Ir2ZnAl (space group P4/mmm); DFT (PBEsol); theoretical band gap 0.00 eV
FrRbK2OCl2 (space group I4mm); r2SCAN+D3(BJ)-ATM; formation energy -1.80 eV per atom
CaO; HSE06+BSE; refractive index at 589 nm with excitons 2.055; vs measured: refractive index 1.84 (lime, average index)
Mg4ZnCdO6 (space group C2/m); DFT (PBEsol); volume 10.0 Å³ per atom
P2SSe2 (space group Immm); DFT (r2SCAN); volume 19.4 Å³ per atom
LuTiGa (space group P4/nmm); DFT (LDA); formation energy -0.43 eV per atom
Fe2CrCSn (space group P4/mmm); r2SCAN+rVV10 (remark: doubtful: it includes the strain energy of another functional's geometry); formation energy 0.12 eV per atom
La2Ni3Sn (space group P-6m2); HISS; theoretical band gap 0.00 eV
Ag2ZnGeTe4 (space group I-42m); DFT (LDA); theoretical band gap 0.00 eV
ordered Sn0.375Si0.125Ge0.5 (space group Amm2), +0.5% isotropic strain within the (100) plane; DFT (r2SCAN); volume 27.1 Å³ per atom
SrPdAg4 (space group P-6m2), same cell size and shape as SrPdCu4; optB86b-vdW; density of states within about 0.2 eV of the Fermi level 0.231 states/eV per atom
Zn2LaInSi (space group I4mm), same cell size and shape as Mg2LaInSi; DFT (r2SCAN); mean distance to the nearest neighbour 2.843 Å; mean distance from the Zn site to its 8 nearest neighbours 2.945 Å
AlGaSe5 (space group I-4); hybrid DFT (HSE06); highest zone-centre vibration of the computed cell 387.6 cm⁻¹; energy of mixing from Ga2Se5 and Al2Se5 in the I4/m structure 1.247 meV/atom
RhPt (space group Pmmn); OFR2; volume 14.3 Å³ per atom
W2N (space group P6_3/mmc), -0.8% isotropic strain within the (0001) plane; PET-OMAD-S (machine-learned potential) (remark: without LO-TO splitting); highest zone-center phonon 589 cm⁻¹
Ti4NO (space group P2/m), same cell size and shape as Ti4CO; DFT (PBEsol); lowest optical phonon at the zone centre (negative if imaginary) 164.5 cm⁻¹
Ga4AlNSb4 (space group R3m); OFR2; density of states within about 0.2 eV of the Fermi level 0.133 states/eV per atom
NaInTiF6 (space group P312); QSGW; theoretical smallest direct gap 6.929 eV
LiAgGa2S4 (space group I-42m); LAK; formation energy -1.00 eV per atom
Ga2SiS (space group I-42d); DFT (PBEsol); formation energy -0.27 eV per atom
PbTiF6 (space group Fm-3m), under uniaxial strain of +1.5% in the [001] direction; DFT (PBEsol) (remark: without LO-TO splitting); highest zone-center phonon 615 cm⁻¹
ordered Cd0.5Zn0.5Se0.5Te0.5 (space group Pmm2), +3% isotropic strain within the (001) plane; Hartree-Fock; theoretical smallest direct gap 7.332 eV
TaWMo4 (space group Cmmm); rev-vdW-DF2; density of states within about 0.2 eV of the Fermi level 0.496 states/eV per atom
Al2C (space group P63/mmc); DFT (r2SCAN) (remark: doubtful: it includes the strain energy of another functional's geometry); formation energy -0.10 eV per atom
kesterite Cu2ZnSnSe4 (space group I-4); hybrid DFT (HSE06); volume 23.5 Å³ per atom; vs measured: Cu2ZnSnSe4 (I-42m): volume 22.93 Å³/atom (diffraction)
NaLi2F3 (space group Immm); AM05; volume 10.3 Å³ per atom
Ag2ZrCl6 (space group R-3); rVV10; electron effective mass 1.47 electron masses
HfZrMoRh (space group P4mm); DFT (r2SCAN) (remark: doubtful: differences from other cells or methods may come from unequal k-meshes, smearings or other settings; without LO-TO splitting); highest zone-center phonon 216 cm⁻¹
Hf2Ta2Al3 (space group P6/mmm); SCAN; formation energy -0.23 eV per atom
In2Al4P3As3 (space group P3m1), +2% isotropic strain within the (0001) plane; hybrid DFT (HSE06); lowest optical phonon at the zone centre (negative if imaginary) 39.73 cm⁻¹
CsKHgO2 (space group I4mm); LAK; volume 25.9 Å³ per atom
PbGe2Si5 (space group I-42m); vdW-DF-C09; volume 23.3 Å³ per atom